crystal  symmetry  case  theory  atomic volume [Å³ per atom]  lab value
MoReTe4  P-6m2  at 3 GPa  rVV10  25.1  -
EuRhP  P213  -  PBE+U  21.0  -
Be2Cd2SeTe3  R3m  -  PET-MAD-S 1.6 (machine-learned potential)  27.0  -
CdSnO2  P4mm  at 2 GPa  PBEsol+D3  15.3  -
KLaSn2O6  P4/mmm  at 10 GPa  PBE  13.0  -
CaAuAs  P63/mmc  -  vdW-DF-cx  22.2  -
MnPtSn  P42/mmc  -  rev-vdW-DF2  20.1  MnPtSn (F-43m): volume 20.48 Å³/atom (diffraction)
Na2HgO2  I4/mmm  -  LDA  14.2  volume 15.58 Å³/atom (diffraction)